First-principles data

When zinc metagermanate [Amm2, no. 38] (+2.4% uniaxial strain along [010]) is calculated with r2SCAN (remark: without LO-TO splitting), the highest zone-center phonon frequency is 819 cm-1. We ran PBEsol on GeMg₂O₆Si [C2/m, no. 12] and found that its static dielectric constant is 17.0. In experiments on ZnSiAs2 (I-42d), the smallest direct gap is 2.13 eV (chalcopyrite, 300 K, A transition, pseudodirect material). When chalcopyrite zinc silicon diarsenide [I4̄2d, no. 122] is calculated with r2SCAN, the theoretical smallest direct gap is 1.429 eV. We ran SevenNet-l3i5 (machine-learned potential) on barium indium oxide [P4/mmm, no. 123] (remark: without LO-TO splitting) and found that its highest zone-center phonon frequency is 651 cm-1. When ZrIr2Zn [P4/mmm] is calculated with HSE06, the volume is 15.4 Å³/atom. When TaNiAs (tantalum nickel arsenide) [P6₃/mmc, no. 194] is calculated with PET-OMat-S (machine-learned potential), the bulk modulus is 185 GPa. When silicon(IV) selenide [I4̄2d, no. 122] is calculated with r2SCAN, the theoretical smallest direct gap is 2.945 eV. When Ga₂AlAs₃ (gallium aluminum arsenide) [P3m1, no. 156] (+3.6% biaxial strain in the (0001) plane) is calculated with GFN1-xTB (tight binding), the volume is 24.5 Å³/atom. When MgHf₂In intermetallic [Fm3̄m, no. 225] is calculated with r2SCAN, the formation energy is 0.02 eV/atom. In experiments on unstrained ZrO2 (tetragonal, P42/nmc), the band gap is 5.8 eV. When t-zirconium(IV) oxide (+2% uniaxial strain along [100]) is calculated with HSE06, the theoretical band gap is 5.62 eV. When MgPb₄S₃Se₂ [I4mm, no. 107] is calculated with PBEsol, the mean electron effective mass is 0.25 m_e. Measurements on unstrained O6P2Pd (Pmna) find a volume of 13.41 Å³/atom (diffraction). We ran HSE06 on O₆P₂Pd [Pmna, no. 53] (+1.5% uniaxial strain along [100]) and found that its volume is 14.2 Å³/atom. When HfZrTaNb5S12 [P1] is calculated with HSE06, the volume is 21.2 Å³/atom. When SrW₂O₆ (strontium tungsten oxide) [C2/m, no. 12] (-1.5% biaxial strain in the (001) plane, other dimensions held) is calculated with HISS+SOC, the theoretical smallest direct gap is 3.080 eV, the energy relative to the unstrained cell is 7.531 meV/atom and the mean in-plane stress, positive in tension is -6.048 GPa. When CdHg₂ZnTe₄ (cadmium mercury zinc telluride) [P4̄m2, no. 115] (+2% biaxial strain in the (110) plane, other dimensions held) is calculated with B1WC, the theoretical smallest direct gap is 0.501 eV. In the lab, MnO (Fm-3m) shows a volume of 10.97 Å³/atom (diffraction). We ran r2SCAN on MnO [P63mc] (remark: not the ground state) and found that its volume is 13.6 Å³/atom. We ran HISS on AsCoTe [Pmn2₁, no. 31] (remark: doubtful) and found that its theoretical smallest direct gap is 0.631 eV. In the lab, N2 (Pa-3) shows an optical gap of 8.5 eV (film, 6 K, VUV absorption). When N [Immm] (at 6 GPa) is calculated with HSE06+D3(BJ), the theoretical smallest direct gap is 8.889 eV. We ran rVV10 on Re₃S₃Se₂Te [P3m1, no. 156] and found that its volume is 20.6 Å³/atom. When InGaSSe [R3m] (-2% biaxial strain in the (0001) plane) is calculated with rev-vdW-DF2, the volume is 24.8 Å³/atom. When LuAlB2O6 [R-3] is calculated with r2SCAN, the volume is 9.5 Å³/atom. We ran HSE12s on AsNaOSr₂ [P4/mmm, no. 123] and found that its volume is 22.6 Å³/atom. When BaLaNO [Cm, no. 8] is calculated with r²SCAN+D3(BJ) (remark: doubtful), the mean electronic relative permittivity is 5.910 and the long-wavelength refractive index (mean over directions) is 2.431. We ran PBEsol on LaWN3 [P21/m] and found that its volume is 16.4 Å³/atom. When NbW₅Ta₂ intermetallic [I4/mmm, no. 139] is calculated with WC, the volume is 16.4 Å³/atom. We ran evGW@r²SCAN on Mg₃ZnO₄ (magnesium zinc oxide) [Cmmm, no. 65] (+2% biaxial strain in the (001) plane) and found that its theoretical smallest direct gap is 6.661 eV. We ran r2SCAN on ScZnAlO₄ (scandium zinc aluminum oxide) [R3m, no. 160] (+1.2% uniaxial strain along [0001]) and found that its mean transverse strain is -0.357 %. When zincblende cadmium(II) telluride (+4.5% shear strain between [001] and [110]) is calculated with PET-OMat-S (machine-learned potential), the lowest optical phonon at the zone centre (negative if imaginary) is 127.6 cm⁻¹. We ran optPBE-vdW on GeSi3 [P-4m2] and found that its volume is 21.3 Å³/atom. We ran HSE06 on Al₄As₃Ga₂N₃ [Cm, no. 8] (+0.8% uniaxial strain along [100]) and found that its energy relative to the unstrained cell is 0.322 meV/atom and its uniaxial stress, positive in tension is 0.871 GPa. When Ba3SrLi3AgAs4 [Cm] is calculated with PBEsol, the bulk modulus is 43 GPa. As measured, unstrained ZnS (16-layer polytype, P63mc) has a volume of 19.78 Å³/atom (diffraction). We ran r2SCAN on zinc monosulfide [P6₃mc, no. 186] (+0.5% uniaxial strain along [1-100]) and found that its volume is 19.6 Å³/atom.